C20H28S4 (P-1): calculated and measured properties

Volume: calculated: r²SCAN+rVV10 9.19 Å³/atom; HSE06+D3 9.414 Å³/atom | lab: 9.83 Å³/atom (293 K, diffraction)